| Compound | Symmetry | System | Functional | Result | experiment |
|---|---|---|---|---|---|
| orthorhombic NaSi2P3 | Cmc21, #36 | - | r2SCAN+rVV10 | volume 20.7 Å³/atom | - |
| MgPd6Tl | Fm-3m | - | r2SCAN | net magnetic moment 0.00 μB/atom | - |
| triclinic Mg2Co3O8 | P-1, #2 | - | r2SCAN+U | largest atomic moment 0.90 μB; magnetisation 0.00 T; lead of parallel spins over the best other order -4 meV per magnetic atom | - |
| orthorhombic MgCd2Se3 | Imm2, #44 | temperature: 300, mass of: Mg, mass: 112.4 | Boltzmann equation in r2SCAN+rVV10, with Mg's mass set to 112.4 | share of the lattice thermal conductivity that is tunnelling between modes at 300 K by the Boltzmann equation in r2SCAN, with one element's mass changed 1.44 %; share of the heat-carrying phonons' scattering that is by four-phonon collisions at 300 K by the Boltzmann equation in r2SCAN, with one element's mass changed 32.2 %; free path beyond which half of the heat is carried at 300 K by the Boltzmann equation in r2SCAN, with one element's mass changed 154.8 nm; lattice thermal conductivity along a at 300 K by the Boltzmann equation in r2SCAN, with one element's mass changed 7.24 W/(m K); lattice thermal conductivity along b at 300 K by the Boltzmann equation in r2SCAN, with one element's mass changed 6.20 W/(m K); lattice thermal conductivity along c at 300 K by the Boltzmann equation in r2SCAN, with one element's mass changed 7.00 W/(m K) | - |
| cubic U3Ni3Sn4 | I-43d, #220 | - | r2SCAN | density 10.78 g/cm³; energy above competing phases -12 meV/atom; cohesive energy 4.70 eV/atom; states at Fermi level 0.95 per eV per atom | - |
| orthorhombic KPtPb4 | Immm, #71 | - | r2SCAN | computed band gap 0.00 eV | - |
| orthorhombic Zr3AlO | Cmcm, #63 | - | phonons alone in r2SCAN, at 300 K | mean free path of electrons at 300 K in r2SCAN, with any correction for spin-orbit coupling 4.5 nm; phonon-limited resistivity at 300 K in r2SCAN, with any correction for spin-orbit coupling 38.37 μΩ cm | - |
| monoclinic Cu2(PO4)F | C2/c, #15 | - | r2SCAN+U | shear modulus 57 GPa; Young's modulus 151 GPa | - |
| monoclinic SiBrCl2 | C2/m, #12 | - | strained cells' stresses (r2SCAN+rVV10) | longitudinal modulus, as AMSET was given it 13 GPa | - |
| ZrCuSiAs-type LaZnAsO | P4/nmm | - | r2SCAN | density 6.43 g/cm³; energy above competing phases -130 meV/atom; cohesive energy 4.86 eV/atom | - |
| BeCdGe2P4 | I-4 | - | HSE06 | computed least direct gap 2.03 eV | - |
| orthorhombic chrome carbide | - | - | r2SCAN | computed band gap 0.00 eV | band gap = 0 eV (metallic, no gap) |
| monoclinic Ca2La3N4 | C2/m, #12 | - | LDA | volume 18.8 Å³/atom | - |
| alpha-germanium selenide | Pnma, #62 | - | r2SCAN+D4 | lattice thermal conductivity along a at 300 K by the Boltzmann equation in r2SCAN 1.46 W/(m K); lattice thermal conductivity along b at 300 K by the Boltzmann equation in r2SCAN 9.37 W/(m K); lattice thermal conductivity along c at 300 K by the Boltzmann equation in r2SCAN 3.80 W/(m K); share of the heat-carrying phonons' scattering that is by four-phonon collisions at 300 K by the Boltzmann equation in r2SCAN 11.0 %; free path beyond which half of the heat is carried at 300 K by the Boltzmann equation in r2SCAN 25.1 nm; mean lattice thermal conductivity with one isotope of each element at 300 K by the Boltzmann equation in r2SCAN 5.13 W/(m K) | thermal conductivity = 1.8 W/(m K) (polycrystal, 300 K), thermal conductivity = 1.57 W/(m K) (polycrystal, 94% dense, 300 K, laser flash) |
| tetragonal NbMnPd6 | P4/mmm, #123 | - | r2SCAN | largest atomic moment 4.23 μB; magnetisation 0.00 T; size of the spin polarisation at Fermi level 0.00 %; lead of parallel spins over the best other order -28 meV per magnetic atom | - |
| orthorhombic aluminum oxyhydroxide | Pmn21, #31 | - | r2SCAN | computed least direct gap 6.86 eV | - |